Simulation summary

Compound & Space group & System & Theory & Remark & Result & experimental value \\
\hline
Ga2InP3 & P3m1 & - & PBE+D3 & - & calculated band gap 0.80 eV & - \\
half-Heusler ScNiBi & F-43m & -2.4% biaxial strain in the (001) plane & PBE & - & volume per atom 19.7 A^3/atom & - \\
O6Si2Ti & C222 & -3% biaxial strain parallel to (001) & rigid-ion Morse (force field) & - & volume per atom 15.1 A^3/atom & - \\
CrMoN2 & P-3m1 & - & MACE-MPA-0 (machine-learned potential) & - & bulk modulus K 376 GPa & - \\
PtCoPd & Imm2 & - & EAM (force field) & - & bulk modulus K 253 GPa & - \\
Pb2Sc2Te5 & Cm & - & r²SCAN+rVV10 & - & hole conductivity effective mass (directional harmonic mean) 0.272 mₑ & - \\
HgTe (mercury(II) telluride) & F-43m & - & LDA & - & volume per atom 33.6 A^3/atom & volume 33.70 Å³/atom (diffraction) \\
CuGaS2 (copper thiogallate) & P63/mmc & - & MS2 & - & hole conductivity effective mass (directional harmonic mean) 0.652 mₑ & CuGaS2 (phase not stated): hole mass 0.69 m_e (average) \\
Cu8Ge2HfSr & Cmmm & -0.8% biaxial strain parallel to (010) & PBEsol & - & cell length a 4.899 Å; cell parameter along the b axis 8.717 Å; c lattice constant 8.129 Å; mass density 8.798 g/cm^3; ⟨d_NN⟩ 2.525 Å; distance from strontium to the closest atom in its first coordination shell 2.863 Å & - \\
ZrS2 (zirconium disulphide) & - & ultrathin sheet, uniaxial strain of +1.5% parallel to the shortest primitive vector & PBE0@PBE & - & E_vac − E_CBM 4.45 eV & - \\
BiGa2InO6 & P-3m1 & - & WC & - & calculated band gap 0.83 eV & - \\
BaMoS4 & I41/a & -2% axial strain in the [001] direction & PBEsol & - & volume per atom 27.2 A^3/atom & - \\
InGaSe2 & R3m & -2.4% biaxial strain in the (0001) plane, other dimensions held & LDA & - & strain energy 10.79 meV atom⁻¹; average in-plane stress (tensile positive) -2.958 GPa & - \\
Sn2ZrHfO6 & Pmm2 & - & HSE06@PBE & - & calculated band gap 2.20 eV & - \\
Al8CaY & Cmmm & - & PET-OMat-S (machine-learned potential) & without LO-TO splitting & highest-frequency Γ mode without LO–TO splitting 401 1/cm & - \\
Ca6MgTl & R-3m & - & SevenNet-l3i5 (machine-learned potential) & - & volume per atom 34.6 A^3/atom & - \\
B2 NbRu & Pm-3m & - & SevenNet-l3i5 (machine-learned potential) & - & ΔE_f -0.18 eV atom⁻¹ & - \\
CaCo4O8 & R-3m & +2% axial strain in the [0001] direction & PET-OMat-S (machine-learned potential) & - & strain energy 1.408 meV atom⁻¹; stress along the uniaxial loading direction (positive for tension) 1.939 GPa & - \\
LaO6SbSc2 & R32 & - & LAK & - & calculated band gap 1.48 eV & - \\
InAl2As3 & Imm2 & - & GFN1-xTB (tight binding) & - & volume per atom 22.8 A^3/atom & - \\
FeMnO6P2 & R3 & -1.5% biaxial strain parallel to (0001) & r2SCAN & - & largest local spin magnetic moment μ_spin 4.485 μ_B & - \\
Co4CuPdPt2 & P2/m & - & MACE-MPA-0 (machine-learned potential) & without LO-TO splitting & highest-frequency Γ mode without LO–TO splitting 243 1/cm & - \\
B2 AuZn & Pm-3m & - & r2SCAN & - & density of electronic states g(E) within roughly 0.2 eV on either side of the Fermi level 0.226 states/eV per atom; average band velocity magnitude at E_F 15.89 10⁵ m/s & - \\
Pb3Se4Zn & R-3m & - & GFN1-xTB (tight binding) & - & volume per atom 24.9 A^3/atom & - \\